Calculated properties

| Compound | Symmetry | Case | Method | V/N [Å3/atom] | lab value |
|---|---|---|---|---|---|
| CaCrO₄ (calcium chromate(VI)) | I4₁/amd | - | PET-OMAD-S (machine-learned potential) | 13.5 | volume = 13.89 Å³/atom (diffraction) |
| alpha-germanium(II) telluride | - | +1% biaxial strain in the (11-20) plane | CHGNet 0.3.0 (machine-learned potential) | 27.3 | unstrained GeTe (Fm-3m): volume = 27.16 Å³/atom (diffraction) |
| GaTi₂C MAX phase | - | - | r²SCAN | 13.6 | - |
| AlInSc₂N₄ | Cmmm | - | PBEsol | 10.8 | - |
| antifluorite dilithium selenide | Fm-3m | +0.5% biaxial strain in the (001) plane | PBEsol | 17.7 | unstrained Li2Se (Fm-3m): volume = 18.05 Å³/atom (diffraction) |
| Nb₂CN | P4/mmm | - | PBEsol | 10.8 | - |
| TaN (tantalum(III) nitride) | P6₃/mmc | - | PBE | 10.7 | volume = 9.89 Å³/atom (diffraction) |
| GaSrSiH | P3m1 | - | LDA | 17.5 | volume = 19.00 Å³/atom (diffraction) |